DFT results

1. Al3Rh8Mg4Si (space group Pm-3m): PBEsol volume 13.5 Å³ per atom
2. K2NiF4-type SnSr2O4 (space group I4/mmm): HSE06 formation energy -2.47 eV per atom
3. C13H16Ru (space group P-1), external pressure of 4 GPa: optB88-vdW volume 7.1 Å³ per atom [expt.: C13H16Ru (P-1) at ambient pressure: volume = 8.54 Å³/atom (100 K, diffraction)]
4. Co3NiGe3Si (space group R3), under biaxial strain of -0.8% in the (10-10) plane: PBEsol calculated band gap 0.00 eV
5. NbZr2S3Te3 (space group P3m1): rev-vdW-DF2 formation energy -1.09 eV per atom
6. SrHg2Sn2 (space group P21/m): OFR2 volume 27.8 Å³ per atom
7. MnHfSe4 (space group C2/m): r²SCAN (remark: doubtful: it includes the strain energy of another functional's geometry) formation energy -1.06 eV per atom
8. Cu2NiEu (space group R3m): PBEsol volume 17.2 Å³ per atom
9. Al2Au2Co (space group I4/mmm): AM05 net magnetic moment 0.33 μB per atom
10. cubic BAs (space group F-43m): WC hole mass (harmonic mean over directions) 0.232 m_e
11. Pt2Cu7 (space group Immm): r²SCAN density of states within about 0.2 eV of the Fermi level 0.434 states/eV per atom, shear modulus (Hill average) 57.40 GPa, Young's modulus (Hill average) 155.8 GPa, Poisson's ratio (Hill average) 0.357, longitudinal speed of sound in a polycrystal 4.573 km/s, transverse speed of sound in a polycrystal 2.154 km/s
12. Rb2CaSn2Se4 (space group C2/m): PET-OMat-S (machine-learned potential) lowest optical phonon at the zone centre (negative if imaginary) 22.49 cm⁻¹
13. GaY4Mg3 (space group P4/mmm), under biaxial strain of +4.5% in the (001) plane: r²SCAN strain normal to the (001) plane -4.758 %
14. NaCaCoH6 (space group F-43m), on the lattice of NaSrCoH6: HSE06 calculated band gap 4.42 eV
15. In3PtPd2Ti3 (space group P-62m): r²SCAN+rVV10 density of states within about 0.2 eV of the Fermi level 0.384 states/eV per atom, spin polarisation near the Fermi level 28.35 %, largest spin moment on one atom 0.605 μB
16. CdPt2Sc (space group P4/mmm), external pressure of 10 GPa: SCAN density of states within about 0.2 eV of the Fermi level 0.237 states/eV per atom, mean Fermi velocity 8.790 10⁵ m/s
17. L12 Pt3Co, uniaxial [001] strain of +1%: MS-PBEl net magnetic moment 0.77 μB per atom [expt.: unstrained Co0.25Pt0.75 (Pm-3m): saturation moment per atom = 0.61 μB]
18. AlCuRu2 (space group P4/mmm): vdW-DF-C09 density of states within about 0.2 eV of the Fermi level 0.842 states/eV per atom, mean Fermi velocity 3.843 10⁵ m/s, shear modulus (Hill average) 113.3 GPa, Young's modulus (Hill average) 292.6 GPa, elastic constant C11 437.8 GPa, elastic constant C12 73.00 GPa
19. SnFeAg2S4 (space group Fmm2), under biaxial strain of -1% in the (001) plane: HSEsol calculated band gap 1.38 eV
20. AlCd2AgTe4 (space group I-42m): PET-MAD-S 1.6+D3(BJ) (machine-learned potential) elastic constant C44 19.54 GPa, Poisson's ratio (Hill average) 0.359, longitudinal speed of sound in a polycrystal 3.331 km/s, transverse speed of sound in a polycrystal 1.560 km/s, elastic Debye temperature 164.3 K
21. PbTlBr3 (space group Pm-3m): N12-SX calculated smallest direct gap 2.260 eV
22. SnTeS4 (space group P2/m), +3% [100]/[010] shear strain: evGW@r²SCAN calculated smallest direct gap 1.897 eV
23. NbTaN2 (space group Imm2), under biaxial strain of +2.4% in the (001) plane: PBEsol density of states within about 0.2 eV of the Fermi level 0.057 states/eV per atom, energy relative to the unstrained cell 28.04 meV/atom, mean in-plane stress, positive in tension 17.29 GPa
24. Y4SeO2 (space group R-3m): r²SCAN density of states within about 0.2 eV of the Fermi level 0.431 states/eV per atom